Task: estimate the revPBE result for YNi2B2C [I4/mmm].
Answer: bulk modulus 175 GPa
Experiment gives it a bulk modulus of 201.6 GPa (single crystal, 77 K, from ultrasonic single-crystal elastic constants).

Task: estimate the LDA result for diamond-cubic Ge.
Answer: bulk modulus 72 GPa
Experiment gives it a bulk modulus of 77 GPa (experimental reference value).

Q: What does r2SCAN+rVV10, Reuss's bound, as under hydrostatic pressure give for MnSiO3 [P21/c]?
A: The bulk modulus is 77 GPa.
As measured, MnSiO3 (P21/c) has a bulk modulus of 102 GPa (clinopyroxene P21/c).

Task: estimate the BEEF-vdW, Reuss's bound, as under hydrostatic pressure result for rhombohedral Bi$_2$MnTe$_4$ [R$\bar{3}$m, no. 166].
Answer: bulk modulus 15 GPa

Q: What does MS2 give for monoclinic CsH$_2$O$_4$P [P2$_1$/m, no. 11]?
A: The bulk modulus is 22 GPa.

Q: What does PBE+U give for delafossite CoPdO2 [R-3m]?
A: The bulk modulus is 202 GPa.
As measured, it has a bulk modulus of 224 GPa (3-layer polytype, powder, high-pressure XRD to 10 GPa).

Q: What does vdW-DF-cx give for δ-MoN [P6$_3$mc, no. 186]?
A: The bulk modulus is 362 GPa.
Experimentally, it has a bulk modulus of 345 GPa (powder, synchrotron X-ray diffraction in a diamond anvil cell).

Q: What does B3LYP give for γ′-AlNi$_3$?
A: The bulk modulus is 168 GPa.
In experiments on AlNi3 (Pm-3m), the bulk modulus is 174.3 GPa (γ').

Task: estimate the PBEsol result for rock-salt EuO.
Answer: bulk modulus 112 GPa
Measurements on it find a bulk modulus of 92 GPa (single crystal, 78 K, adiabatic).

Q: What does r2SCANh give for pyrite-type PtSb2 [Pa-3]?
A: The bulk modulus is 124 GPa.

Task: estimate the HSE06+D3 result for awaruite (FeNi$_3$).
Answer: bulk modulus 200 GPa

Q: What does PBE0 give for hexagonal La$_2$O$_3$?
A: The bulk modulus is 123 GPa.
In the lab, it shows a bulk modulus of 113 GPa (A-type hexagonal).

Q: What does vdW-DF-cx give for zinc-blende SZn?
A: The bulk modulus is 77 GPa.
Experiment gives it a bulk modulus of 76.37 GPa (zincblende).

Q: What does RPA give for bromellite (BeO) (on the r2SCAN structure)?
A: The bulk modulus is 223 GPa.
Experimentally, it has a bulk modulus of 240 GPa.

Task: estimate the revPBE+D3 result for alpha-BiB3O6 [C2].
Answer: bulk modulus 48 GPa
When it is measured, the bulk modulus is 38 GPa (high-pressure powder XRD).

Q: What does r2SCAN give for zircon-type HoO$_4$P?
A: The bulk modulus is 159 GPa.
In experiments on it, the bulk modulus is 152 GPa (zircon, single crystal, 300 K, high-pressure single-crystal XRD).